Within hybrid DFT (HSE06), Ba4N2HCl (R-3m) is found to have a lowest ω_opt(Γ) (< 0 if imaginary) of 25.34 cm^-1.
Within SevenNet-l3i5+D3(BJ) (machine-learned potential), BaAs2B2O7 (R32) is found to have a ΔH_f of -2.18 eV/atom.
Pd₈Co (No. 139) was studied in DFT-PBEsol, where its density equals 11.82 g/cm^3, its mean nearest-neighbour (NN) spacing equals 2.679 Å, its lattice parameter a equals 8.172 Å, its unit-cell parameter c equals 3.830 Å and its ⟨d⟩ from the Pd site to its 12 NNs equals 2.723 Å.
ScCsGeBr₆ (No. 149) (+1.5% shear strain between [11-20] and [0001]) was studied in DFT-PBEsol (remark: without LO-TO splitting), where its ω_max(Γ) equals 254 cm^-1.
ScLuN₂ (No. 65) was studied in hybrid DFT (HSE06), where its calculated bandgap equals 0.83 eV.
Zn₂Cu₄Si₂Se₅S₃ (No. 1) (+6.75% shear strain between [001] and [100]) was studied in hybrid DFT (HSE06), where its calculated minimum direct band gap equals 2.047 eV.
Within hybrid DFT (HSE06), Ni₂Ta (No. 65) is found to have a density of states within about 0.4 eV of the Fermi energy of 0.739 states/eV per atom.
Within DFT-PBEsol, fergusonite NbLaO₄ (No. 15) (remark: without LO-TO splitting) is found to have an ω_max(Γ) of 783 cm^-1. Measurements on it find a highest zone-centre phonon of 803 cm⁻¹ (at room temperature, by Raman spectroscopy, on a polycrystal).
ZnGaInO₄ (No. 160) (-0.5% biaxial strain in the (10-10) plane) was studied in DFT (r2SCAN), where its strain energy equals 0.490 meV per atom and its ⟨σ_∥⟩ (tension positive) equals -1.236 GPa.
Within r2SCAN+D3(BJ), InAlO₂Cl₂ (No. 25) is found to have a density of 3.974 g/cm^3, a mean nearest-neighbour (NN) spacing of 2.133 Å, an average distance from In to its 6 nearest neighbors of 2.258 Å and an average distance from Al to its 6 nearest neighbors of 2.102 Å.
Within DFT (r2SCAN), RuTi₅ (No. 65) (+3% uniaxial strain along [100]) is found to have a calculated bandgap of 0.00 eV.
Cu₂BaSi (No. 59) (on the lattice of BaNi2Si) was studied in DFT (r2SCAN), where its electron-phonon resistivity at 300 K equals 28.2 micro-ohm cm.
Cs3RbS2 (P-4m2) (at 0.5 GPa) was studied in DFT (r2SCAN) (remark: without LO-TO splitting), where its ω_max(Γ) equals 182 cm^-1.
Within DFT (r2SCAN), AuPdCa₂ (No. 225) is found to have a density of states within about 0.2 eV of the Fermi energy of 0.462 states/eV per atom, a ⟨v_F⟩ of 7.037 10⁵ m/s, an orientationally averaged unscreened plasma frequency of 5.692 eV and a ρ_0λ averaged over transport directions of 12.36 10⁻¹⁶ Ω m².
Within hybrid DFT (HSE06), PdNb₃ (No. 223) (on the lattice of V3Pd) is found to have a density of states within about 0.2 eV of the Fermi energy of 0.698 states/eV per atom.
Within GFN1-xTB (tight binding), zinc blende BP (-2.4% biaxial strain in the (111) plane) is found to have a calculated bandgap of 1.91 eV. Measurements on unstrained BP (F-43m) find a band gap of 2.0 eV (298 K).
Within DFT-PBEsol, InPt₂Ba (No. 166) is found to have a K_0 of 63 GPa.
InCdBiBr4Cl2 (C2) was studied in hybrid DFT (HSE06), where its highest phonon frequency at q = 0 for the cell used in the calculation equals 198.9 cm^-1 and its mixing energy relative to InCdBiCl₆ and InCdBiBr₆ in the P312 structure equals 1.184 meV per atom.
Within DFT-PBEsol, K₂H₂S (No. 15) is found to have a lowest ω_opt(Γ) (< 0 if imaginary) of -110.6 cm^-1, a mean high-frequency relative permittivity of 3.370 and an orientationally averaged refractive index in the long-wavelength limit of 1.836.
Pb3Sn3S2Se4 (P-3m1) (+1.5% uniaxial strain along [1-100]) was studied in HISS+SOC, where its volume equals 27.0 A^3/atom.
La₂CN₂O₂ (No. 164) was studied in DFT (LDA), where its volume equals 15.8 A^3/atom.
Sn₂Pb₃S₂Se₃ (No. 160) was studied in rev-vdW-DF2, where its volume equals 28.4 A^3/atom.
NiRh₄ (No. 87) was studied in MACE-MPA-0 (machine-learned potential), where its K_0 equals 266 GPa.
Within DFT (r2SCAN), MnPtTe₄ (No. 10) (remark: not the ground state) is found to have a total magnetic moment per atom of 0.56 μ_B/atom.
delafossite AlAgO₂ (No. 166) (+0.8% biaxial strain in the (0001) plane) was studied in r2SCAN0, where its calculated bandgap equals 3.88 eV. In the lab, unstrained AlAgO2 (3-layer polytype, R-3m) shows a band gap of 3.2 eV (powder, diffuse reflectance).
Al₂In₄PSb₅ (No. 156) (-1.5% biaxial strain in the (0001) plane) was studied in r2SCAN+SOC, where its strain energy equals 4.806 meV per atom and its ⟨σ_∥⟩ (tension positive) equals -1.659 GPa.
AlRuBa₂O₆ (No. 225) (+1.5% shear strain between [110] and [001]) was studied in DFT-PBEsol (remark: not the ground state), where its density of states within about 0.2 eV of the Fermi energy equals 0.249 states/eV per atom, its spin polarization near the Fermi level equals 41.63 %, its maximum local spin moment equals 1.460 μB, its strain energy equals 1.053 meV per atom and its shear stress equals 1.859 GPa.
HZnOF (No. 62) was studied in DFT (r2SCAN), where its lowest ω_opt(Γ) (< 0 if imaginary) equals 71.21 cm^-1.
Within DFT-PBEsol, HfZrZnIn (P4mm) is found to have a volume of 19.2 A^3/atom.
Within DFT-PBEsol, SnGeSeTe (No. 160) (at 1.5 GPa) (remark: without LO-TO splitting) is found to have an ω_max(Γ) of 166 cm^-1.
BiCdP (No. 24) was studied in DFT (r2SCAN), where its θ_D^el equals 183.4 K.
Within PET-OMAD-S (machine-learned potential), ε-In₂S₃ is found to have a volume of 22.0 A^3/atom. Measurements on it find a volume of 21.83 Å³/atom (diffraction).